Calculated properties

Ba3Sr3S2Se4 (C2) by DFT-LDA => formation energy -2.15 eV per atom
C (Fd-3m) by PET-OMAD-S (machine-learned potential) => longitudinal speed of sound in a polycrystal 17.21 km/s, transverse speed of sound in a polycrystal 11.51 km/s, elastic Debye temperature 2108 K; vs experiment: longitudinal speed of sound 18000 m/s (diamond), transverse speed of sound 12.304 km/s (cubic, 0 K), Debye temperature 1860 K (diamond, 3-layer polytype, calorimetric, fitted where Cm = half of 3R)
BaBe2PAs (I4mm) by DFT (PBEsol) (remark: without LO-TO splitting) => highest zone-center phonon 536 cm⁻¹
ZnWO4 (I41/a) by vdW-DF-cx => volume 10.9 Å³ per atom; vs experiment: ZnWO4 (P2/c): volume 11.07 Å³/atom (293 K, diffraction)
SiC (Imm2) by GW (G0W0 from r2SCAN) => theoretical band gap 1.29 eV; vs experiment: SiC (6H, P63mc): band gap 3.0 eV (indirect)
Al3As2Sb (Imm2) by SCAN+rVV10 => volume 24.7 Å³ per atom
cubic caesium silver indium chloride by r2SCAN+D3(BJ) => volume 28.5 Å³ per atom; vs experiment: volume 28.68 Å³/atom (213 K, diffraction)
Rb2PdF6 (P-3m1), lattice parameters set to K2PdF6 values by HLE16 => mean electronic relative permittivity 2.419, long-wavelength refractive index (mean over directions) 1.555, birefringence (extraordinary less ordinary index) -0.050
PdCu4Sb (F-43m) by MACE-MPA-0 (machine-learned potential) => lowest optical phonon at the zone centre (negative if imaginary) 53.43 cm⁻¹
HfSi2GeO8 (Cmmm) by DFT (PBEsol) => transverse speed of sound in a polycrystal 4.730 km/s, elastic Debye temperature 741.8 K
Ni2Al (Cmc21), at 5 GPa by HSE06 hybrid DFT => volume 11.3 Å³ per atom
Hg4Se3Te (Pmm2) by Stillinger-Weber (force field) => lowest optical phonon at the zone centre (negative if imaginary) 41.89 cm⁻¹
W4VN5 (P-6m2) by HSE06 hybrid DFT => density of states within about 0.2 eV of the Fermi level 0.337 states/eV per atom
chalcopyrite AGS (I-42d), +1.5% [001] uniaxial strain by DFT-LDA (remark: doubtful) => static dielectric constant 10.3; vs experiment: unstrained AgGaS2 (I-42d): static permittivity 8.41 (average over crystal directions)
ordered Mg0.2Cd0.6Hg0.2Te (R3m) by DFT-LDA => volume 33.5 Å³ per atom
Ca2Ag (I4/mcm) by HSE06 hybrid DFT => density of states within about 0.4 eV of the Fermi level 0.612 states/eV per atom
Hf2V3Co (R-3m) by r2SCAN meta-GGA => lowest optical phonon at the zone centre (negative if imaginary) 101.2 cm⁻¹
CdCN2 (I-42d), +1.5% biaxial strain in the (100) plane by HSE06 hybrid DFT (remark: without LO-TO splitting) => highest zone-center phonon 2094 cm⁻¹
Pb3Si2 (R-3m) by r2SCAN meta-GGA => theoretical band gap 0.00 eV
Sc2CoIn (P4/mmm) by HSE06 hybrid DFT => volume 19.5 Å³ per atom
ScHf2Rh3 (P4/mmm) by DFT (PBEsol) => resistivity times mean free path, ρλ (along c) 7.804 10⁻¹⁶ Ω m²
MgHg2Se3 (Cmc21) by MVS => theoretical smallest direct gap 1.617 eV
Be2Si (Fm-3m) by HISS => theoretical band gap 0.00 eV
HfPdCuGa2 (I-4m2), on the lattice of HfPdCuSi2 by DFT (PBEsol) => density of states within about 0.2 eV of the Fermi level 0.628 states/eV per atom